Simulation summary

With r2SCAN+SOC, we obtain for Ga substituting for Al (site 2 of 5) in La2AuAl7 (P4mm) (1 in 28) (remark: doubtful: it includes the strain energy of another functional's geometry) a substitution energy of -0.4 eV. With DFT (LDA), we obtain for hexagonal Nb4B7C (#187) a calculated band gap of 0.0 eV. Calculations on cubic calcium fluoride (#225) with DFT-PBEsol yield a median energy of the optical transitions of 12.17 eV. Calculations on a (110) slab of orthorhombic AcBr2I (#63) (8.9 Å film) with r2SCAN+SOC (remark: doubtful: it includes the strain energy of another functional's geometry) yield a surface energy of 0.3 J/m2. With hybrid DFT (HSE06), we obtain for neutral In_i in tetragonal In3PtMg12 (#123) (32-atom cell, from the pure elements) (remark: doubtful: it includes the strain energy of another functional's geometry) a formation energy of 1.3 eV. With LAK, we obtain for neutral Va_Mg (site 2 of 3) in rhombohedral Ni3Mg5O8 (#166) (32-atom cell) (remark: doubtful: the moment doesn't fit the electron count, so bands are partly filled on this k-mesh) a net spin moment of the cell of 11.88 μB and a largest spin moment on one atom of 1.631 μB. With DFT (r2SCAN), we obtain for trigonal Nb2TaKRb2O9 (#156) a calculated band gap of 2.8 eV. With LAK, we obtain for a (11-20) slab of rhombohedral BiSn3LiTe5 (#160) (8.8 Å film) an electron affinity of 3.8 eV. With optB88-vdW, we obtain for a (100) slab of monoclinic Al9TaTi2 (#12) (6.8 Å film) a density of states within about 0.2 eV of the Fermi level of 0.837 states/eV per atom. Calculations on neutral Va_Pd (site 3 of 5) in tetragonal AuPd14Zr (#123) (32-atom cell, from the pure elements) with TM (remark: doubtful: it includes the strain energy of another functional's geometry) yield a formation energy of 2.0 eV. Calculations on the (110) surface of MnFe3CoNi (P4mm) (6.9 Å film) with DFT (r2SCAN) yield a net magnetic moment of 2.5 μB/atom. With hybrid DFT (HSE06), we obtain for a (100) slab of tetragonal AlNiCo2 (#119) (9.1 Å film) (remark: doubtful) a work function of 4.4 eV. Calculations on Cd_Cu (site 1 of 2) in tetragonal Cu3Au (#139) (1 in 24) with DFT (r2SCAN) yield a substitution energy of 0.2 eV. Calculations on the (001) surface of ScPtAl (Pnma) (15.0 Å film) with r2SCAN+SOC yield a density of states within about 0.2 eV of the Fermi level of 0.533 states/eV per atom. Calculations on trigonal VCrRbCl6 (#149) with hybrid DFT (HSE06) yield a largest spin moment on one atom of 2.920 μB. With DFT (r2SCAN), we obtain for Nb10Ge7 (P-31m) a lattice constant a of 7.807 Å and a lattice constant c of 5.390 Å. Calculations on tetragonal AgCaAsO4 (#82) with DFT-PBEsol yield a calculated band gap of 1.6 eV. With hybrid DFT (HSE06), we obtain for TiO2-II (Pbcn) a volume of 10 Å³/atom. When TiO2 (P42/mnm) is measured, the volume is 10.41 Å³/atom (diffraction). Calculations on a slab cut parallel to the (10-10) plane of Au5Ta (about 13 Å thick ({11-20} on the underlying hexagonal axes), with Hg for the outermost Au) with rMS-RPBEl yield a work function of 4.2 eV. Calculations on a (010) slab of monoclinic Sn2Pt (#14) (9.9 Å film) with HISS yield a work function of 4.3 eV. Calculations on a (10-10) slab of rhombohedral GaNi2La (#166) (12.0 Å film) with HSEsol yield a calculated band gap of 0.0 eV. With DFT (r2SCAN), we obtain for trigonal SnAuPd2Sb (#156) a lattice constant a of 4.492 Å and a lattice constant c of 5.674 Å. Calculations on trigonal ordered GaSb0.875P0.125 (#156) with r2SCAN+D3(BJ) (remark: doubtful: it includes the strain energy of another functional's geometry) yield a formation energy of -0.2 eV/atom. Calculations on LaCuO3 (R-3c) with DFT (r2SCAN) yield a formation energy of -2.3 eV/atom.